DFT results

Within PBE+D3(BJ), Cu4OS [P-43m] (-1% uniaxial strain along [111]) is found to have an energy relative to the unstrained cell of -0.007 meV/atom and a uniaxial stress, positive in tension of 0.032 GPa.

tetragonal Ho<sub>4</sub>DyMn<sub>2</sub>Sb [I4/mcm, tetragonal] was studied in PBE, where its volume equals 25 Å³ per atom.

Within LDA, orthorhombic Zn<sub>6</sub>S<sub>3</sub>SeTe<sub>2</sub> [Pmm2, orthorhombic] is found to have a hole mass (harmonic mean over directions) of 0.242 m_e.

HfZrSi2O8 [I-4m2] (+0.5% biaxial strain in the (110) plane) was studied in PBE, where its hole mass (harmonic mean over directions) equals 2.401 m_e, its energy relative to the unstrained cell equals 0.475 meV/atom and its mean in-plane stress, positive in tension equals 1.581 GPa.

trigonal Mo<sub>2</sub>Cr<sub>2</sub>CN<sub>3</sub> [P-3m1, trigonal] was studied in LDA, where its density of states within about 0.4 eV of the Fermi level equals 0.522 states/eV per atom.

Sr2HfNbO6 [I4/m] was studied in SevenNet-0 (machine-learned potential), where its lowest optical phonon at the zone centre (negative if imaginary) equals -39.23 cm⁻¹.

orthorhombic HfZr<sub>2</sub>Ni<sub>3</sub>Al<sub>3</sub> [Amm2, orthorhombic] (under biaxial strain of +3% in the (001) plane) was studied in PBE, where its density of states within about 0.2 eV of the Fermi level equals 0.543 states/eV per atom, its energy relative to the unstrained cell equals 17.99 meV/atom and its mean in-plane stress, positive in tension equals 5.957 GPa.

delta2-MoN was studied in PBE+rVV10L, where its volume equals 10 Å³ per atom. As measured, MoN (P63mc) has a volume of 10.01 Å³/atom (diffraction).

rhombohedral FeBO<sub>3</sub> [R-3c, rhombohedral] (with the lattice vectors of ScBO<sub>3</sub>) was studied in HSEsol, where its largest spin moment on one atom equals 4.179 μB. In the lab, unstrained FeBO3 (R-3c) shows an ordered moment of 4.7 μB (for Fe, at 77 K).

Within PBE, Sn2Ge3Si3 [P3m1] is found to have a formation energy of 0.1 eV per atom.

Within revPBE+U, cubic LuRh<sub>3</sub>C [Pm-3m, cubic] is found to have a calculated band gap of 0.0 eV.

Within SCAN, monoclinic ordered Sn<sub>0.25</sub>Ge<sub>0.75</sub>Te [Cm, monoclinic] (+2.4% equibiaxial strain in (001), other strain components zero) is found to have a calculated smallest direct gap of 0.471 eV.